DFT results

Crystal; Space group; System; Method; Remark; Result; expt.
(100) NaBH₃ surface; P1̄; t_film = 14.3 Å; r2SCAN+D3(BJ); doubtful: a missing or small moment may come from starting with too little spin, or none; surface energy 1.38 J/m²; -
Cu₆Sr₂As₅; I4/mmm; neutral strontium self-interstitial, 26-atom cell, μi = μi(pure element); DFT-LDA; doubtful: it includes the strain energy of another functional's geometry; formation energy 0.76 eV; -
Cu3Au-type Ir₃Nb; -; -; r2SCAN meta-GGA; -; "density of states within about 0.2 eV of the Fermi level 0.344 states/eV per atom; mean Fermi velocity 6.540 10⁵ m/s"; -
Re₂Zr₁₃Te₁₂; I4; intermediate pair; HSE06 hybrid DFT; -; density of states within about 0.4 eV of the Fermi level 0.420 states/eV per atom; -
Y2ScAg; P4/mmm; (110) surface, 9.9 Å film; HISS; -; work function 2.86 eV; -
PtTi; Pnma; -; rMS-RPBEl; doubtful: it includes the strain energy of another functional's geometry; formation energy -0.99 eV per atom; -
NbTa₂N₃; P6₃/mmc; neutral nitrogen-site vacancy (next to 3 Nb and 3 Ta), supercell of 48 atoms; r2SCAN meta-GGA; -; density of states within about 0.4 eV of the Fermi level 0.294 states/eV per atom; -
Hf₃BSe₃; P2₁/m; neutral boron-on-selenium antisite (5-fold site), 28-atom cell, μi = μi(pure element); r2SCAN meta-GGA; -; formation energy 4.50 eV; -
(112̄0) Co₂NiGe₂ surface; P6̄m2; t_film = 5.8 Å; MACE-MPA-0 (machine-learned potential); not the ground state; surface energy 1.37 J/m²; -
Ag₇Au; Fm3̄m; platinum atom occupying a silver lattice site (next to 12 Ag), site fraction 1/28; DFT (PBEsol); -; substitution energy 0.02 eV; -
TiNbW4N6; Pmm2; S substituting for N (site 1 of 4), 1 in 12; r2SCAN meta-GGA; -; substitution energy 2.30 eV; -
CdBa₂As₂; Ibam; -; PET-OMat-S (machine-learned potential); -; volume 33.7 Å³ per atom; CdBa2As2 (Cmc21): volume = 32.18 Å³/atom (150 K, diffraction)